Calculated properties

- La3SbO7 in Cmcm, #63: HSE06 cell parameter a 11.12 Å, unit-cell parameter b 7.632 Å, c-axis lattice parameter 7.757 Å [experiment: a = 11.13 Å (powder X-ray diffraction, on the paper's own axes)]
- Ag3Al in C2/c, #15: r2SCAN cell parameter a 10.03 Å, unit-cell parameter b 5.656 Å, c-axis lattice parameter 5.094 Å
- BaCuBi in P-6m2, #187, substitutional silver impurity at the copper site (AgCu), 1 of 8 replaced: r2SCAN cell parameter a 4.713 Å, c-axis lattice parameter 4.884 Å, mean distance between the dopant and its 3 nearest neighbours 2.827 Å, per-atom volume change ΔV/V0 1.249 %
- ordered W0.5Mo0.5SeTe in P-3m1, #164, substitutional niobium impurity at the tungsten site (NbW), 1 of 6 replaced: r2SCAN+rVV10 cell parameter a 3.430 Å, c-axis lattice parameter 27.24 Å, mean distance between the dopant and its 6 nearest neighbours 2.598 Å, per-atom volume change ΔV/V0 0.365 %
- Sc3TeSe in P21/m, #11: r2SCAN cell parameter a 6.419 Å, unit-cell parameter b 3.901 Å, c-axis lattice parameter 9.076 Å, crystallographic density Dx 5.003 g/cc, mean NN distance 2.808 Å, lattice angle β of the conventional cell 94.18 deg
- RbBC4N4 in I41/a, Si substituting for B, 1 in 4: r2SCAN cell parameter a 7.215 Å, c-axis lattice parameter 14.60 Å, mean distance between the dopant and its 4 nearest neighbours 1.861 Å, per-atom volume change ΔV/V0 2.506 %
- Ta2NbWSe8 in Pmm2, #25, substitutional bismuth impurity at the selenium site (BiSe) (next to 1 Ta and 2 W), 1 of 16 replaced: r2SCAN+rVV10 cell parameter a 3.409 Å, unit-cell parameter b 13.22 Å, c-axis lattice parameter 5.907 Å, mean distance between the dopant and its 3 nearest neighbours 2.933 Å, per-atom volume change ΔV/V0 1.088 %
- LaCuIn in P31m, #157, substitutional lead impurity at the indium site (PbIn), 1 of 9 replaced: r2SCAN cell parameter a 7.593 Å, c-axis lattice parameter 4.267 Å, mean distance between the dopant and its 12 nearest neighbours 3.238 Å, per-atom volume change ΔV/V0 0.571 %